DFT results

crystal, symmetry, system, theory, remark, result, measured
Y3Co2Ga intermetallic, P4/mmm, -1.5% biaxial strain in the (001) plane, r2SCAN, doubtful, net magnetic moment 0.22 μB/atom, -
RhCuTe4, P2/m, +1.6% uniaxial strain along [100], PBEsol, without LO-TO splitting, highest zone-center phonon frequency 216 cm-1, -
magnesium mercury sulfide Mg3HgS4, Cmmm, +5.4% shear strain between [100] and [010], SevenNet-l3i5 (machine-learned potential), -, lowest optical phonon at the zone centre (negative if imaginary) 56.82 cm⁻¹, -
K2HfTeO6, Fm-3m, +1.2% uniaxial strain along [001], HSE06+BSE, -, binding energy of the lowest direct exciton 0.640 eV; refractive index at 589 nm with excitons 2.033, -
nickel platinum silicide Ni3PtSi8, Pm-3m, -, LDA (VWN), -, computed band gap 0.00 eV, -
alpha-titanium, -, -2.4% biaxial strain in the (10-10) plane, TM, -, "density of states within about 0.2 eV of the Fermi level 1.093 states/eV per atom; mean Fermi velocity 2.826 10⁵ m/s; energy relative to the unstrained cell 15.22 meV/atom; mean in-plane stress, positive in tension -4.787 GPa", -
HfSi3CGe3, Pmm2, -, MACE-MPA-0 (machine-learned potential), -, shear modulus (Hill average) 21.03 GPa; Young's modulus (Hill average) 58.23 GPa; Poisson's ratio (Hill average) 0.384; longitudinal speed of sound in a polycrystal 4.634 km/s; transverse speed of sound in a polycrystal 2.010 km/s; elastic Debye temperature 250.5 K, -
Ta4W3, P6/mmm, -, SevenNet-l3i5 (machine-learned potential), without LO-TO splitting, highest zone-center phonon frequency 224 cm-1, -
europium hafnium zirconium phosphide Eu2HfZrP4, P2/m, -, r2SCAN, not the ground state, lowest optical phonon at the zone centre (negative if imaginary) 92.73 cm⁻¹, -
MgYCu2, P4/mmm, on the lattice of MgScCu2, r2SCAN, -, mean distance to the nearest neighbour 2.707 Å; mean distance from the Y site to its 8 nearest neighbours 2.892 Å, -
lanthanum orthoantimonate, I4_1/a, -, r2SCAN, doubtful, hole mass (harmonic mean over directions) 4.055 m_e, -
CsGaPH, P3m1, -, PBEsol, -, computed smallest direct gap 1.335 eV, -
magnesium lanthanum tin oxide MgLa2SnO6, R-3, -, DD-RSH-CAM, -, computed band gap 7.23 eV, -
tellurium(VI) oxide, R-3c, -1% biaxial strain in the (0001) plane, SOGGA11-X, -, volume 11.2 Å³/atom, unstrained TeO3 (R-3c): volume = 11.27 Å³/atom (diffraction)
Ga3AlAsSb3, P3m1, -, LDA, -, elastic Debye temperature 281.0 K, -
AgGeSeS2, C2/m, -, HSE12s, -, density of states within about 0.2 eV of the Fermi level 0.528 states/eV per atom, -
LaMg intermetallic, Cmcm, -, PBEsol, -, volume 29.6 Å³/atom, LaMg (Pm-3m): volume = 31.05 Å³/atom (diffraction)
tantalum niobium vanadium nitride Ta2Nb3VN6, P-6m2, -, PBEsol, without LO-TO splitting, highest zone-center phonon frequency 674 cm-1, -
SrNiCuZn, R3m, -, r2SCAN+rVV10, -, density of states within about 0.2 eV of the Fermi level 0.486 states/eV per atom; mean Fermi velocity 5.163 10⁵ m/s, -
MgY2SiO6, R-3, -, PBEsol, -, static dielectric constant 28.4, -
potassium calcium cadmium phosphide K2CaCdP2, P-4m2, -, PBEsol+D3(BJ), -, computed band gap 0.94 eV, -
PdNiAuIn intermetallic, Pmmm, -2% biaxial strain in the (001) plane, HSE03, -, volume 15.3 Å³/atom, -
Cs2HgPo2, C2/m, +0.5% uniaxial strain along [001], B1WC, -, computed band gap 1.56 eV, -
molybdenum vanadium carbide Mo2VC2, R-3m, -, PET-OMat-S (machine-learned potential), -, lowest optical phonon at the zone centre (negative if imaginary) 107.5 cm⁻¹, -